Computed values

Calculations on NaLiS2 (space group C2/m) with PET-OMat-S (machine-learned potential) yield a volume of 19.2 Å³ per atom.

Calculations on Al2PSb (space group P-4m2) with DFT-PBE yield a volume of 25.3 Å³ per atom.

With EAM (force field), we obtain for MoAl5 (space group P6322) a volume of 17.0 Å³ per atom. Measurements on it find a volume of 15.43 Å³/atom (diffraction).

With DFT-PBE, we obtain for Zr3TiO8 (space group I-42m) a volume of 11.4 Å³ per atom.